Computed values

BaPbO3 (space group #74)
functional: LDA
volume: 15.6 Å³ per atom
experimental value: volume = 15.44 Å³/atom (diffraction)

RbBiSTe (space group #160)
functional: HSE
calculated smallest direct gap: 2.035 eV